We ran vdW-DF-cx on β-Nb2N (under biaxial strain of +1.2% in the (0001) plane) and found that its calculated energy band gap is 0.00 eV. Experiment gives unstrained Nb2N (hexagonal, P63/mmc) a band gap of 0 eV (a metal, no gap).

We ran optB88-vdW on Ge2SSe in Pmn21 and found that its calculated energy band gap is 0.86 eV. In the lab, Ge2SSe (alloy, Pnma) shows a band gap of 1.38 eV (polarised absorption and photoreflectance).

We ran LDA (VWN) on GeO in No. 129 and found that its calculated energy band gap is 0.88 eV.

We ran GW (G0W0@PBE) on rock-salt LiCl in No. 225 and found that its calculated energy band gap is 8.97 eV. Measurements on it find a band gap of 9.5 eV (rock-salt, approximate).

We ran HSE06@PBE on W2SeTe3 in P3m1 and found that its calculated energy band gap is 1.16 eV.

We ran DFT-PBE on ZrRuN2 in R-3m (+3.6% shear strain between [0001] and [1-100]) and found that its calculated energy band gap is 0.38 eV.

We ran HSE06@PBE on BiTlS2 in No. 166 (under biaxial strain of -0.75% in the (0001) plane) and found that its calculated energy band gap is 0.94 eV. When unstrained BiTlS2 (R-3m) is measured, the band gap is 0.4 eV.

We ran DFT-PBE on GaAl2N3 in Pm (+1% uniaxial strain along [010]) and found that its calculated energy band gap is 2.98 eV. Experimentally, GaAl2N3 (alloy, P63mc) has a band gap of 4.87 eV (film, optical transmittance and reflectance).

When θ-TaN (at 12 GPa) is calculated with WC, the calculated energy band gap is 0.00 eV. When TaN (ε, hexagonal B35) at ambient pressure is measured, the band gap is 0 eV (a metal, no gap).

We ran DFT-PBE on GaZn4Ni5 in No. 83 (uniaxial [001] strain of -2.4%) and found that its calculated energy band gap is 0.00 eV.

When Ti2PbSrO6 in No. 121 (uniaxial [001] strain of +3%) is calculated with hybrid DFT (HSE06), the calculated energy band gap is 2.93 eV. Measurements on Pb0.5Sr0.5TiO3 (alloy) find an optical gap of 3.55 eV (film).

We ran rev-vdW-DF2 on Pt4S3Se5 in No. 156 (P3m1 site ordering, fraction of unlike pairs = 12%) and found that its calculated energy band gap is 0.00 eV.

We ran DFT-PBE on PbGeSiS6 in P2 and found that its calculated energy band gap is 0.24 eV.

When HfGe4SiN8 in No. 160 (under biaxial strain of -1.6% in the (10-10) plane) is calculated with HSE06@PBE, the calculated energy band gap is 3.25 eV.

When WSnO5 in No. 8 is calculated with hybrid DFT (HSE06), the calculated energy band gap is 3.63 eV.

When CdAl2Se4 in Fd-3m is calculated with DFT (r2SCAN), the calculated energy band gap is 2.04 eV. As measured, CdAl2Se4 (I-4) has a band gap of 3.08 eV (13 K, optical energy gap).